Calculated properties

## GeSeTe in P2_1/m, #11
LDA results
electronic density of states near the Fermi level (within about 0.2 eV): 0.055 states/eV per atom

## KLiS in P4/nmm, #129, (100)-oriented surface, film 17.1 angstroms in thickness
TM results
remark: doubtful: it includes the strain energy of another functional's geometry
surface energy: 0.52 J/m²

## CsRbHgF6 in P3m1, neutral Cs interstitial, 27-atom cell, from the pure elements
HSE06 results
remark: doubtful: it includes the strain energy of another functional's geometry
defect formation enthalpy ΔHf: -2.48 eV

## Co2N2Sr in I4/mcm, #140, (100)-oriented surface, film 6.0 angstroms in thickness
PET-OMat-S (machine-learned potential) results
surface energy: 1.74 J/m²

## NaBiZr2O6 in R3, Sb substituting for Bi, 1 in 4
r²SCAN results
substitution energy: 0.19 eV

## Ge3La in R-3m, #166
GGA-PBEsol results
formation energy from the elements: -0.56 eV/atom

## Ba2BiNSr in P2/m, #10, Sn substitutional on Bi (Sn_{Bi}), substitution level 1/6
r²SCAN results
remark: doubtful
substitution energy: 1.28 eV

## Al5InP2Sb4 in P1, #1, Zn substitutional on In (Zn_{In}), substitution level 1/4
GGA-PBEsol results
calculated largest energy gap near the Fermi level: 0.300 eV
calculated HOMO-LUMO gap: 0.000 eV

## Sn2TiO4 in P42/mbc, W substituting for Sn, 1 in 8
DD-RSH-CAM results
remark: doubtful: the moment doesn't fit the electron count, so bands are partly filled on this k-mesh
calculated largest energy gap near the Fermi level: 0.347 eV
calculated HOMO-LUMO gap: 0.000 eV
total spin moment per cell: 1 μB
largest single-site spin moment (m_max): 0.546 μB
experimental value: undoped Sn2TiO4 (P42/mbc): band gap 1.5 eV (powder, surface photovoltage spectroscopy)

## Fe4GaTi3 in P4/mmm, #123
r²SCAN results
remark: doubtful
electronic density of states near the Fermi level (within about 0.4 eV): 0.559 states/eV per atom

## KRhSe2 in R-3m, #166, (11-20)-oriented surface, film 9.6 angstroms in thickness
r²SCAN results
electron affinity: 3.45 eV

## CsNaTe in P4/nmm, #129, (100)-oriented surface, film 5.2 angstroms in thickness
HISS results
calculated band gap: 2.55 eV

## PbS6SnSr4 in C2, #5
r²SCAN results
absorption edge at α = 10 μm⁻¹: 2.669 eV
reflectivity at 589 nm: 24.20 %
optical constant n at 589 nm: 2.936
imaginary refractive index (589 nm): 0.000
optical constant n at 193 nm: 1.641
imaginary refractive index (193 nm): 1.388

## BiIn6S12Sb in Pm, #6
HSE06 results
remark: doubtful: the step to a band edge, which was taken from another method's bands, may not hold here
calculated band gap: 2.22 eV

## Mo4SSeTe6 in P1, #1
r²SCAN+rVV10 results
unit-cell edge length a: 3.462 angstrom
lattice parameter b: 5.996 angstrom
c-axis length: 14.27 angstrom

## Cu6Pd in R-3m, #166, neutral Pd antisite on the Cu site (Pd_{Cu}) (site 3 of 3), supercell size: 28 atoms
LDA results
electronic density of states near the Fermi level (within about 0.4 eV): 0.313 states/eV per atom

## Rb2Mn3Se4 in Ibam, neutral Mn interstitial, 36-atom cell
GGA-PBEsol results
remark: not the ground state
total spin moment per cell: 62.99 μB
largest single-site spin moment (m_max): 4.329 μB

## Cd2HgMgTe4 in I-42m, #121
M06 results
calculated largest energy gap near the Fermi level: 2.146 eV
calculated HOMO-LUMO gap: 2.146 eV

## C2Si2U3 in I4/mmm, #139, neutral interstitial H atom (H_{i}), supercell size: 35 atoms, reference: pure elements
SevenNet-0 (machine-learned potential) results
defect formation enthalpy ΔHf: 0.31 eV

## h-yttrium indium oxide, Ni substitutional on In (Ni_{In}), substitution level 1/6
r²SCAN results
remark: doubtful
total spin moment per cell: 3 μB
largest single-site spin moment (m_max): 1.989 μB

## PtB in R-3m, Ga substituting for B, 1 in 14
GGA-PBEsol results
electronic density of states near the Fermi level (within about 0.4 eV): 0.257 states/eV per atom

## AlIn5PSb5 in P1, #1, neutral Al antisite on the In site (Al_{In}) (site 1 of 5), supercell size: 36 atoms, reference: pure elements
LDA results
remark: doubtful: it includes the strain energy of another functional's geometry
defect formation enthalpy ΔHf: -0.21 eV

## AlBAs2 in P-4m2
RS-DDH results
calculated largest energy gap near the Fermi level: 1.176 eV
calculated HOMO-LUMO gap: 1.176 eV

## delta-Al3Pd2 in P-3m1, #164, Tl substitutional on Al (Tl_{Al}) (11-fold site), substitution level 1/27
r²SCAN results
electronic density of states near the Fermi level (within about 0.4 eV): 0.228 states/eV per atom

## InAu2Sb in P-6m2
MACE-MPA-0 (machine-learned potential) results
average volume per atom: 23.9 Å³/atom

## Nb2CSe2 in P-3m1
GAM results
remark: doubtful: it includes the strain energy of another functional's geometry
formation energy from the elements: -0.32 eV/atom

## BrI3Mg2 in Pm, #6, 2D sheet, 1-layer
r²SCAN+D3(BJ) results
electron affinity: 2.36 eV

## GePt2 in P31m, #157, Ir substitutional on Ge (Ir_{Ge}) (site 1 of 2), substitution level 1/9
HSE06 results
electronic density of states near the Fermi level (within about 0.4 eV): 0.358 states/eV per atom

## Co5InNiRh in Pm, #6
GGA-PBEsol results
mean bond length at the In site for 12-fold coordination: 2.665 angstrom
mean bond length at the Rh site for 12-fold coordination: 2.638 angstrom

## Lu4V4SeO15 in P1
r²SCAN results
calculated largest energy gap near the Fermi level: 1.331 eV
calculated HOMO-LUMO gap: 1.331 eV

## Mg5YAg6 in P2/m, (001) surface, 21.3 Å film
HSE06 results
remark: doubtful: it includes the strain energy of another functional's geometry
surface energy: 0.86 J/m²

## Mn4C in Pm-3m, P substituting for C, 1 in 7
r²SCAN+rVV10 results
electronic density of states near the Fermi level (within about 0.4 eV): 0.762 states/eV per atom
spin polarization P close to the Fermi level: -37.15 %
total spin moment per cell: 98.19 μB
largest single-site spin moment (m_max): 4.167 μB